In the lab, unstrained CdSe (zinc blende, F-43m) shows a density of 5.66 g/cm³.
Task: estimate the DFT-LDA result for zinc-blende cadmium selenide (F-43m, no. 216) (uniaxial [110] strain of +1%).
Answer: density 5.823 g/cm³, average nearest-neighbour interatomic distance 2.606 Å, minimum first-shell coordination distance d_min of Se 2.606 Å, longest Se–X distance (X = first-shell neighbor) 2.609 Å and mean lateral strain ε_lat -0.370 %

Q: What does rev-vdW-DF2 give for Sn2Pb4C3Ge3 (P3m1, no. 156)?
A: The density is 7.737 g/cm³, the average nearest-neighbour interatomic distance is 2.525 Å, the length of lattice vector a is 3.628 Å, the length of lattice vector c is 24.86 Å and the mean first-shell distance at the Pb site is 2.740 Å.

Q: What does DFT (PBEsol) give for Ta2TiN3 (P-6, no. 174)?
A: The density is 11.47 g/cm³, the average nearest-neighbour interatomic distance is 2.059 Å, the length of lattice vector a is 5.140 Å, the length of lattice vector c is 2.859 Å and the mean bond length between the Ti site and its 6 nearest neighbours is 2.126 Å.

Task: estimate the DFT (PBEsol) result for Rb2Ag8Te3Se3 (Pmm2, no. 25).
Answer: density 6.829 g/cm³, average nearest-neighbour interatomic distance 2.796 Å, length of lattice vector a 4.337 Å, unit-cell edge length b 10.57 Å, length of lattice vector c 8.769 Å and mean bond length between the Rb site and its 20 nearest neighbours 3.976 Å

Q: What does rev-vdW-DF2 give for Ti2Si3C3Sn2 (P3m1)?
A: The density is 4.875 g/cm³, the average nearest-neighbour interatomic distance is 2.112 Å, the length of lattice vector a is 3.150 Å, the length of lattice vector c is 17.97 Å and the mean first-shell distance at the Ti site is 2.938 Å.

In the lab, K4HgAs2 (R-3m) shows a = 5.763, c = 27.696 Å (diffraction).
Task: estimate the DFT (PBEsol) result for K4HgAs2 (R-3m, no. 166).
Answer: density 3.223 g/cm³, average nearest-neighbour interatomic distance 2.980 Å, length of lattice vector a 5.713 Å, length of lattice vector c 27.71 Å and mean bond length between the Hg site and its 2 nearest neighbours 2.487 Å

Q: What does rev-vdW-DF2 give for ScB5As6 (Amm2)?
A: The density is 4.716 g/cm³, the average nearest-neighbour interatomic distance is 2.045 Å, the length of lattice vector a is 5.114 Å, the unit-cell edge length b is 3.421 Å, the length of lattice vector c is 22.08 Å and the mean bond length between the Sc site and its 3 nearest neighbours is 2.628 Å.

Experiment gives unstrained HfC (Fm-3m) a density of 12.7 g/cm³ (ceramic, 298 K).
Q: What does DFT (PBE) give for rock-salt hafnium monocarbide (biaxial ε_∥ = -1%, (001) plane)?
A: The density is 12.77 g/cm³, the average nearest-neighbour interatomic distance is 2.303 Å, the minimum first-shell coordination distance d_min of C is 2.303 Å, the longest C–X distance (X = first-shell neighbor) is 2.336 Å and the lattice strain perpendicular to the (001) planes is 0.411 %.

Q: What does DFT-LDA give for AuAg2Sn3 (Cmmm, no. 65)?
A: The density is 10.42 g/cm³, the average nearest-neighbour interatomic distance is 3.002 Å, the length of lattice vector a is 4.489 Å, the unit-cell edge length b is 13.63 Å, the length of lattice vector c is 4.004 Å and the mean bond length between the Sn site and its 12 nearest neighbours is 3.077 Å.

Q: What does DFT (PBEsol) give for In2Ga3BN6 (P3m1, no. 156)?
A: The density is 6.261 g/cm³, the average nearest-neighbour interatomic distance is 1.878 Å, the length of lattice vector a is 3.207 Å, the length of lattice vector c is 15.89 Å and the mean bond length between the B site and its 4 nearest neighbours is 1.816 Å.

Experiment gives MgSiN2 (R-3m) a = 2.838, c = 14.558 Å (powder). Experiment gives MgSiN2 (Pna21) a density of 3.12 g/cm³ (X-ray density, X-ray powder diffraction).
Q: What does DFT (PBE) give for magnesium silicon nitride (R-3m, no. 166)?
A: The density is 3.884 g/cm³, the average nearest-neighbour interatomic distance is 1.998 Å, the length of lattice vector a is 2.849 Å, the length of lattice vector c is 14.67 Å and the smallest separation between any magnesium atom and another atom is 2.171 Å.

Task: estimate the DFT (PBE) result for AgCuNiIn (F-43m, no. 216).
Answer: density 9.265 g/cm³, average nearest-neighbour interatomic distance 2.718 Å, length of lattice vector a 6.277 Å and mean bond length between the In site and its 8 nearest neighbours 2.718 Å

Q: What does DFT (PBEsol) give for Ag3CuNi2Sn2 (Pm, no. 6)?
A: The density is 9.993 g/cm³, the average nearest-neighbour interatomic distance is 2.671 Å, the length of lattice vector a is 4.648 Å, the unit-cell edge length b is 4.447 Å, the length of lattice vector c is 5.965 Å and the β (conventional cell) is 90.41 °.

Task: estimate the DFT (PBEsol) result for MgScTe2I (P2/m, no. 10).
Answer: density 5.262 g/cm³, average nearest-neighbour interatomic distance 2.868 Å, length of lattice vector a 4.025 Å, unit-cell edge length b 3.960 Å, length of lattice vector c 9.047 Å and β (conventional cell) 99.03 °

Q: What does DFT (PBE) give for AgNa7O4 (R-3m, no. 166)?
A: The density is 2.195 g/cm³, the average nearest-neighbour interatomic distance is 2.150 Å, the length of lattice vector a is 7.239 Å, the length of lattice vector c is 16.64 Å and the mean bond length between the Na site and its 2 nearest neighbours is 2.188 Å.

Task: estimate the DFT (PBEsol) result for LuAl3N4 (P3m1, no. 156).
Answer: density 5.469 g/cm³, average nearest-neighbour interatomic distance 1.924 Å, length of lattice vector a 3.232 Å, length of lattice vector c 10.47 Å and mean bond length between the Lu site and its 4 nearest neighbours 2.120 Å

Q: What does rev-vdW-DF2 give for CrTaTe4 (P2/m, no. 10)?
A: The density is 7.739 g/cm³, the average nearest-neighbour interatomic distance is 2.726 Å, the length of lattice vector a is 6.424 Å, the unit-cell edge length b is 3.731 Å, the length of lattice vector c is 6.655 Å and the β (conventional cell) is 90.10 °.

Task: estimate the DFT (PBEsol) result for ZrCoBi (F-43m, no. 216) (uniaxial [110] strain of -0.75%).
Answer: density 10.34 g/cm³, average nearest-neighbour interatomic distance 2.647 Å, minimum first-shell coordination distance d_min of Bi 2.651 Å, longest Bi–X distance (X = first-shell neighbor) 2.661 Å and mean lateral strain ε_lat 0.227 %

Task: estimate the DFT (PBE) result for Na2H2SbCl (Pm, no. 6) (pressurized to 4 GPa).
Answer: density 3.134 g/cm³, average nearest-neighbour interatomic distance 2.115 Å, minimum first-shell coordination distance d_min of Na 2.245 Å, longest Na–X distance (X = first-shell neighbor) 3.184 Å and change in cell volume -22.27 %

Experiment gives unstrained Cs3Sb (cubic, Fm-3m) a density of 4.4 g/cm³.
Q: What does DFT (PBEsol) give for cubic caesium antimonide (uniaxial [110] strain of +2.4%)?
A: The density is 4.631 g/cm³, the average nearest-neighbour interatomic distance is 3.911 Å, the minimum first-shell coordination distance d_min of Sb is 3.910 Å, the longest Sb–X distance (X = first-shell neighbor) is 3.949 Å and the mean lateral strain ε_lat is -0.712 %.

Task: estimate the DFT (PBE) result for V5CN4 (I4/m).
Answer: density 6.102 g/cm³, average nearest-neighbour interatomic distance 2.020 Å, length of lattice vector a 6.533 Å, length of lattice vector c 4.116 Å and mean bond length between the V site and its 6 nearest neighbours 2.065 Å

Task: estimate the DFT (PBEsol) result for MnPdNi6 (P4/mmm, no. 123).
Answer: density 9.560 g/cm³, average nearest-neighbour interatomic distance 2.478 Å, length of lattice vector a 3.546 Å, length of lattice vector c 7.093 Å and mean bond length between the Pd site and its 12 nearest neighbours 2.534 Å

In the lab, VO2 (P21/c) shows a density of 4.65 g/cm³ and a = 5.764, b = 4.539, c = 5.393 Å (monoclinic M1 (low-temperature insulating), 300 K, on the paper's own axes).
Q: What does DFT (PBE) give for vanadium dioxide (P21/c, no. 14)?
A: The density is 4.862 g/cm³, the average nearest-neighbour interatomic distance is 1.943 Å, the length of lattice vector a is 4.799 Å, the unit-cell edge length b is 4.836 Å, the length of lattice vector c is 4.982 Å and the β (conventional cell) is 101.5 °.

Q: What does DFT (PBEsol) give for CuPt-ordered AlGaAs2 (R3m)?
A: The density is 4.449 g/cm³, the average nearest-neighbour interatomic distance is 2.461 Å, the length of lattice vector a is 4.023 Å, the length of lattice vector c is 19.70 Å and the smallest separation between any gallium atom and another atom is 2.466 Å.

Q: What does rVV10 give for TiMo3S4Te4 (P3m1, no. 156)?
A: The density is 6.020 g/cm³, the average nearest-neighbour interatomic distance is 2.594 Å, the length of lattice vector a is 3.404 Å, the length of lattice vector c is 26.78 Å and the mean bond length between the Ti site and its 6 nearest neighbours is 2.778 Å.

Task: estimate the DFT (PBEsol) result for CaB3C3 (R3m, no. 160).
Answer: density 2.597 g/cm³, average nearest-neighbour interatomic distance 1.671 Å, length of lattice vector a 6.521 Å, length of lattice vector c 5.654 Å and mean bond length between the Ca site and its 6 nearest neighbours 2.693 Å

Task: estimate the DFT (PBE) result for MgNbO3 (Pm-3m, no. 221).
Answer: density 4.310 g/cm³, average nearest-neighbour interatomic distance 2.162 Å, length of lattice vector a 3.993 Å and mean bond length between the Nb site and its 6 nearest neighbours 1.996 Å

Task: estimate the DFT (PBE) result for Sr2Fe2O5 (P4/mmm).
Answer: density 5.297 g/cm³, average nearest-neighbour interatomic distance 2.043 Å, length of lattice vector a 5.555 Å, length of lattice vector c 3.727 Å and mean first-shell distance at the Fe site 1.944 Å

Task: estimate the DFT (PBE) result for SnGeSb4Te8 (Cm, no. 8).
Answer: density 5.831 g/cm³, average nearest-neighbour interatomic distance 2.880 Å, length of lattice vector a 13.88 Å, unit-cell edge length b 6.154 Å, length of lattice vector c 12.45 Å and β (conventional cell) 114.4 °

When BiPt (P63/mmc) is measured, a = 4.31, c = 5.49 Å (NiAs type).
Task: estimate the DFT (PBEsol) result for NiAs-type BiPt.
Answer: density 14.82 g/cm³, average nearest-neighbour interatomic distance 2.805 Å, length of lattice vector a 4.366 Å, length of lattice vector c 5.483 Å and mean bond length between the Pt site and its 8 nearest neighbours 2.837 Å

Q: What does DFT (PBEsol) give for SrTaNO2 (Ama2, no. 40)?
A: The density is 8.092 g/cm³, the average nearest-neighbour interatomic distance is 2.112 Å, the length of lattice vector a is 8.002 Å, the unit-cell edge length b is 8.133 Å, the length of lattice vector c is 7.936 Å and the smallest separation between any tantalum atom and another atom is 1.962 Å.

Measurements on PbSnO3 (phase not stated) find a density of 8.1 g/cm³.
Q: What does DFT (PBE) give for lead metastannate (Amm2, no. 38)?
A: The density is 8.643 g/cm³, the average nearest-neighbour interatomic distance is 2.127 Å, the length of lattice vector a is 4.130 Å, the unit-cell edge length b is 5.868 Å, the length of lattice vector c is 5.929 Å and the mean bond length between the Sn site and its 4 nearest neighbours is 2.063 Å.